{"formula": "zincblende GaP(110) slab", "case": "15.4 Å film", "xc": "HSE06@PBE", "ionization potential (IP) [eV]": 5.74, "measured": "ionisation energy = 6.01 eV ((110) face)"}
{"formula": "BiIr2NbS8", "case": "V_S^{0} (site 5 of 8) in a sheet, 36-atom cell", "xc": "DFT-PBEsol", "remark": "doubtful", "ionization potential (IP) [eV]": 5.68}